{"compound": "the aqueous conversion of [TaCl2(OH)4]⁻ (octahedral, singlet) to [TaOCl2(OH)2]⁻ (square pyramidal, singlet)", "system": "balanced by liquid water", "method": "LC-ωPBE-D3(BJ)/SMD//B3LYP-D4 with no outer waters", "remark": "not checked against measurements", "standard Gibbs energy change at 25 °C [kJ/mol]": 15.8}
{"compound": "Si adatom on the C40-type NbSi2(10-10) surface terminated by Si atoms", "system": "top atoms rearranged into the most stable geometry found in the bulk-terminated surface cell", "method": "PBEsol + transition-state theory with r²SCAN vibrations", "remark": "the same calculation in r2SCAN missed its lab check on pure metals' adatoms", "log10 of the defect's own diffusion coefficient in cm²/s at 300 °C (across [010])": -11.5}
{"compound": "[Mg(NO3)(H2O)5]⁺(aq)", "system": "octahedral, singlet, ligand bound by 1 O; ligand, in any protonation state: nitrate", "method": "B3LYP-D4/C-PCM with no outer waters", "O-H bond length of the most positive H [Å]": 0.970, "zero-point energy [kJ/mol]": 361.3, "coordination number of Mg": 6}
{"compound": "aqueous In–O cleavage intermediate of In(OH)2(H2O)-OIn(OH)2(H2O) (cluster model for In2O3) with HCl as the attacking reagent", "system": "3 further explicit waters, etchant at 1 mol/L, its parts already together, a path on which the metal first binds the new group; at this point: with the bond whole and a new group other than water on the metal", "method": "ωB97M-V/SMD//B3LYP-D4", "In-O Wiberg bond order (bond to the leaving group)": 0.37, "intrinsic atomic orbital charge on the central In [e]": 1.45, "intrinsic atomic orbital charge on the leaving O [e]": -0.90, "In-Cl Wiberg bond order (new bond)": 0.64}
{"compound": "L12 LaSn3", "method": "DFT-PBEsol", "remark": "not checked against measurements; the lattice has imaginary phonons at 295 K in one or more functionals", "electron-phonon coupling constant λ": 0.836, "transport electron-phonon coupling constant λ_tr": 0.837, "logarithmic average phonon energy ω_log [meV]": 9.10, "lab value": "electron–phonon coupling constant 0.8 (by McMillan's formula, experimental value quoted from Toxen et al.)"}
{"compound": "clean (0001) facet of Ru", "system": "Hf(NO3)4 adsorbed on a full inhibitor layer of acetic acid (bound by AcOH → C2H3O2* + ½ H2; 7.6 per nm²), less one molecule per cell,, surface cell area 1.57 nm²", "method": "r²SCAN+rVV10", "remark": "not checked against measurements; the adsorbed precursor has a lower state, perhaps behind a barrier; the adsorbed precursor is ionized, so this holds only at about one per cell", "molecular adsorption energy (negative if bound) [eV]": -0.81}
{"compound": "OH-terminated amorphous SiO2 (4.1 OH nm⁻²)", "system": "reaction EtOH → OEt* + H* (by O-H scission, opening one of the surface's Si-O bonds; EtOH = ethanol), 1.45 nm² surface unit cell, gas-phase pressure of 10 Pa", "method": "transition-state theory on optB88-vdW//r²SCAN+rVV10", "remark": "r2SCAN+rVV10 missed its lab check on sticking probabilities; a lower path may exist; one patch of a glass that a learned potential made; the product can fall back, so it assumes a further step that takes 1 s; the slab has a lower form; with estimated vibrations", "log10 of the net rate per site in s⁻¹, ignoring competing reactions (150 °C)": -3.9, "log10 of the net rate per site in s⁻¹, ignoring competing reactions (250 °C)": -4.7, "log10 of the net rate per site in s⁻¹, ignoring competing reactions (350 °C)": -6.0, "log10 of the net rate per site in s⁻¹, ignoring competing reactions (450 °C)": -7.0}
{"compound": "a-InGaZnO4 cooled at a rate of 3 × 10¹² K/s", "system": "O atom (of a hydroxyl; neighbours Ga at 1.90 Å (which has 4 O), Ga at 2.03 Å (5 O); H at 0.978 Å; 0.98 Å from the defect) at interstitial H (charge +1; as a hydroxyl; nearest metals Ga at 2.3 Å, Ga at 2.4 Å, In at 2.6 Å, Ga at 3.0 Å and Ga at 3.0 Å), spectral broadening 1 eV, measured ZnO peak used as the energy calibration standard", "method": "LAK with a full core hole on r²SCAN geometries", "remark": "not checked against measurements; a learned potential made the glass", "peak cross-section of the O K-edge absorption (1st of 2 peaks) [Mb]": 0.85, "peak cross-section of the O K-edge absorption (2nd of 2 peaks) [Mb]": 1.28}
{"compound": "bare (001) surface of C54-TiSi2", "system": "surface Si atom (bonded to 4 Ti and Si, and to Ga of the adsorbate; level with the adsorbate-free surface's top heavy atom) beside intact adsorbed GaEt3, θ = 0.64 nm⁻²", "method": "r²SCAN+rVV10", "remark": "the thin slab distorts; the surface is metastable, as it has a lower form; at best metastable, as a reacted form is lower", "shortest bond length Si-Ti [Å]": 2.55, "longest bond length Si-Ti [Å]": 2.80, "bond length Si-Si [Å]": 2.57, "bond length Si-Ga (to the adsorbate) [Å]": 2.50}
{"compound": "isolated Ni atom on free-standing monolayer 1H-MoS2 with one ring bounded by three vacant S columns", "system": "at the top of the penetration barrier", "method": "r²SCAN+rVV10", "distance from the sheet's mid-plane [Å]": 0.11, "Bader charge of Ni [e]": -0.49, "Hirshfeld moment of Ni [μB]": 0.14, "net spin moment [μB]": 0, "shortest Ni-Mo distance [Å]": 2.20, "deformation energy of the sheet [eV]": 0.99}
{"compound": "aqueous Si–Cl bond breaking by H2O with NH3 as promoter in Si(SiH3)3–Cl (cluster model for Si following halogen-based etching)", "system": "microsolvated by 3 extra waters, 1 mol/L etchant, associative route", "method": "r²SCAN-D4/SMD//B3LYP-D4", "remark": "this method missed its lab check; rough, as its top isn't a saddle", "Gibbs energy barrier at 25 °C (largest rise from the reactants or any minimum reached first) [kJ/mol]": 31.1, "log10 of the Eyring rate per bond in s⁻¹ (25 °C, 1 mol/L of etchant)": 7.4}
{"compound": "gas-phase dissociative ionization e⁻ + InMeI → InI + CH3⁺ + 2 e⁻", "method": "B2GP-PLYP-D3(BJ)//ωB97X-D3(BJ)", "remark": "not checked against measurements", "thermochemical threshold energy at 0 K [eV]": 10.32}
{"compound": "P-doped amorphous SiO2 (PSG) with eight Si atoms for every P atom (simulation cell Si32P4O74)", "system": "one triplet O2 molecule, most stable location in one simulation box, center-to-nearest-atom distance in undisturbed glass: 3.21 Å, shortest O···O contact: 3.22 Å", "method": "PBE0-D3(BJ) on r²SCAN+rVV10 geometries", "remark": "not checked against measurements; the glass is a bond-switching model; the search can miss sites where the gas takes an electron or reacts", "solution energy (from the free gas, negative if bound) [eV]": -0.27}
{"compound": "gaseous Ni(O2CH)2", "system": "name: bis(formato)nickel", "method": "ωB97X-D3(BJ)", "remark": "a ground state's spin is unsure", "shortest Ni-O distance (center to ligand) [Å]": 2.001, "longest Ni-O distance (center to ligand) [Å]": 2.040, "smallest O-Ni-O angle [degrees]": 65, "largest O-Ni-O angle [degrees]": 166}
{"compound": "AlN", "space_group": "P63mc", "system": "silicon replacing aluminum at the prismatic stacking fault on the (11-20) plane, R = 1/2[1-101], q = +1", "method": "PBEsol on r²SCAN geometries", "remark": "not checked against measurements", "segregation energy (on the site nearest the fault plane, negative if bound) [eV]": 0.085, "segregation energy (on the lowest site near the fault, negative if bound) [eV]": -0.166}
{"compound": "Si", "system": "V_Si-H_i pair, most stable geometry for each charge state", "method": "hybrid DFT (HSE06)", "lowest principal value of the elastic dipole (positive if it expands the crystal) (charge +1, Fermi level at the valence band top) [eV]": -7.0, "middle principal value of the elastic dipole (positive if it expands the crystal) (charge +1, Fermi level at the valence band top) [eV]": -7.0, "highest principal value of the elastic dipole (positive if it expands the crystal) (charge +1, Fermi level at the valence band top) [eV]": 7.7}